First-principles data

When Ba3GaSe5 (P-1) is calculated with r2SCAN+rVV10, the enthalpy of formation is -1.81 eV atom⁻¹.
We ran r2SCAN meta-GGA on the (11-1) facet of Na<sub>2</sub>S<sub>2</sub>O<sub>7</sub> (sodium pyrosulphate) (C2, monoclinic) and found that its surface energy per unit area is 0.22 J/m^2.
When Y<sub>2</sub>Ru<sub>2</sub>Sn (Immm, orthorhombic) is calculated with r2SCAN meta-GGA, the enthalpy of formation is -0.50 eV atom⁻¹.
We ran an optimally tuned hybrid with spin-orbit coupling on Li<sub>3</sub>Y<sub>7</sub>Ge<sub>2</sub>S<sub>8</sub> (P1, triclinic) and found that its calculated bandgap energy is 0.66 eV.
When the (011) facet of LaLuSe<sub>3</sub> (Cmcm, orthorhombic) is calculated with r2SCAN+rVV10, the valence band maximum below the vacuum level is 5.93 eV.
We ran r2SCAN meta-GGA on Nb<sub>3</sub>MoCo<sub>2</sub>Ni<sub>2</sub>Si<sub>4</sub> (Pm, monoclinic) and found that its average formation energy E<sub>f</sub> for a vacancy set is 1.97 eV.
When Al9O (P3m1) is calculated with r2SCAN+rVV10, the modulus of elasticity in shear is 49 GPa and the elastic modulus is 126 GPa.
When BiZnO<sub>3</sub> (R3, rhombohedral) is calculated with r2SCAN meta-GGA, the volume is 12.7 Å³/atom.
We ran r2SCAN meta-GGA on the (11-20) surface of Be4BPS4 (R3m) and found that its surface energy per unit area is 0.77 J/m^2.
When CrZr<sub>31</sub>O<sub>15</sub>N<sub>33</sub> (P1, triclinic) is calculated with r2SCAN meta-GGA (remark: the magnetic order is undecided), the maximum local moment m<sub>max</sub> is 0.89 Bohr magnetons, the magnetic polarization J is 0.01 T and the lowest energy among non-FM spin configurations, referenced to FM is 0.0 meV per magnetic atom.
When MgHf<sub>7</sub>O<sub>6</sub>N<sub>6</sub> (Pa-3, cubic) is calculated with r2SCAN meta-GGA, the bulk modulus B<sub>0</sub> is 214 GPa.
We ran r2SCAN+U on Fe<sub>13</sub>O<sub>20</sub> (P2<sub>1</sub>/c, monoclinic) and found that its mass density is 5.20 g cm⁻³ and its ΔE vs. competing phases is 29 meV/atom.
We ran HSE06+D3 on PtS2 (R-3m) and found that its volume is 18.7 Å³/atom. Experimentally, PtS2 (P-3m1) has a volume of 18.26 Å³/atom (diffraction).
We ran HSE06 hybrid DFT on NaCd<sub>26</sub>Se<sub>26</sub>At (F-43m, cubic) and found that its magnetic moment is 0.00 μB per atom.
We ran r2SCAN+U, with HSE06's ε∞ on BeCo<sub>2</sub>Al<sub>6</sub>O<sub>12</sub> (R-3m, rhombohedral) and found that its static dielectric constant is 8.6.
We ran derived from HSE06, and from the study of a defect (r2SCAN, against HSE06's band edges, with one trapped carrier's self-interaction removed) on Li on Zn's site in Rb12Zn17GeS24 (C2) and found that its depth of the dopant acceptor level from the nearest band edge is 1.11 eV.